Calculated properties

crystal, space group, case, functional, remark, result, expt.
Ti3PbB (titanium lead boride), #221, in the Ti3GaB lattice, DFT-LDA, -, density of states within about 0.2 eV of the Fermi level 0.716 states/eV per atom; largest spin moment on one atom 0.000 μB, -
Cu2In2Sb (copper indium antimonide), #164, -, DFT-LDA, -, density of states within about 0.2 eV of the Fermi level 0.421 states/eV per atom, -
Nb2NiSi2 (niobium nickel silicide), #127, -, r2SCAN+rVV10, -, density of states within about 0.2 eV of the Fermi level 0.555 states/eV per atom, -
Lu2ZrN3, P-3m1, -, mBEEF, -, density of states within about 0.2 eV of the Fermi level 0.165 states/eV per atom, -
intermetallic Ag8CuNi, #65, -, HISS, -, density of states within about 0.2 eV of the Fermi level 0.224 states/eV per atom, -
BaAuGa2Si, I4mm, -, r2SCAN meta-GGA, -, "density of states within about 0.2 eV of the Fermi level 0.393 states/eV per atom; Drude plasma energy (mean over directions) 4.638 eV; Drude plasma energy (in the basal plane) 5.134 eV; Drude plasma energy (along c) 3.437 eV; resistivity times mean free path, ρλ (mean over directions) 17.40 10⁻¹⁶ Ω m²; resistivity times mean free path, ρλ (in the basal plane) 14.02 10⁻¹⁶ Ω m²", -
Ta5Mo2, I4/mmm, -, DFT-LDA, -, density of states within about 0.2 eV of the Fermi level 1.018 states/eV per atom, -
L12 Mn3Pt, #221, +1.2% uniaxial strain parallel to [110], LAK, -, density of states within about 0.2 eV of the Fermi level 0.478 states/eV per atom; mean Fermi velocity 4.830 10⁵ m/s; spin polarisation near the Fermi level -36.61 %; largest spin moment on one atom 3.964 μB, "unstrained Mn3Pt (Pm-3m): ordered moment 3 μB (for Mn, 77 K, neutron powder diffraction)"
In5P2Bi3, I-4m2, -, DFT (PBEsol), -, density of states within about 0.2 eV of the Fermi level 0.073 states/eV per atom, -
GeP, #166, in the SiP lattice, DFT-LDA, -, density of states within about 0.2 eV of the Fermi level 0.084 states/eV per atom, -
intermetallic BaAgAl, #129, -, HSEsol, -, density of states within about 0.2 eV of the Fermi level 0.601 states/eV per atom, -
intermetallic AgLaZnIn2, #107, -, HSE06 hybrid DFT, -, density of states within about 0.2 eV of the Fermi level 0.427 states/eV per atom, -
WNbS2Se2, P-6m2, -, optB88-vdW, -, density of states within about 0.2 eV of the Fermi level 0.473 states/eV per atom, -
CoAu2CuSn2, Immm, "+1.5% uniaxial strain along [100], other dimensions held", TASK, "not the ground state; doubtful: the run may have ended in a false, metastable or unconverged electronic or spin state", density of states within about 0.2 eV of the Fermi level 0.533 states/eV per atom; spin polarisation near the Fermi level -48.05 %; largest spin moment on one atom 1.703 μB, -
intermetallic La2PdGa, #38, -, OFR2, doubtful: it relaxed to a cell whose proportions differ from the given one's by over 8%, density of states within about 0.2 eV of the Fermi level 1.093 states/eV per atom; mean Fermi velocity 2.316 10⁵ m/s, -
intermetallic BaGa3Mg, #107, -, DFT (PBEsol), -, density of states within about 0.2 eV of the Fermi level 0.435 states/eV per atom, -
Sr2RuAuSi2 (strontium ruthenium gold silicide), #115, -, WC, -, density of states within about 0.2 eV of the Fermi level 0.409 states/eV per atom, -
intermetallic Pt3Pd5, #166, -, DFT-LDA, -, density of states within about 0.2 eV of the Fermi level 2.071 states/eV per atom, -
SrAgZn, Imm2, -, SCAN, -, density of states within about 0.2 eV of the Fermi level 0.583 states/eV per atom, -
HfGeTe, P4/nmm, -, PBEsol+SOC, -, density of states within about 0.2 eV of the Fermi level 0.207 states/eV per atom, -
Ga4AlNAs4, #160, -, HSE06 hybrid DFT, -, density of states within about 0.2 eV of the Fermi level 0.033 states/eV per atom, -
NiBiTe, Pmn21, -, DFT-LDA, -, density of states within about 0.2 eV of the Fermi level 0.570 states/eV per atom, -
intermetallic BaPtZn2Ga, #107, -, r2SCAN+SOC, -, density of states within about 0.2 eV of the Fermi level 0.465 states/eV per atom, -
CaCuGeSi2, #107, -, vdW-DF3-opt2, -, density of states within about 0.2 eV of the Fermi level 0.211 states/eV per atom, -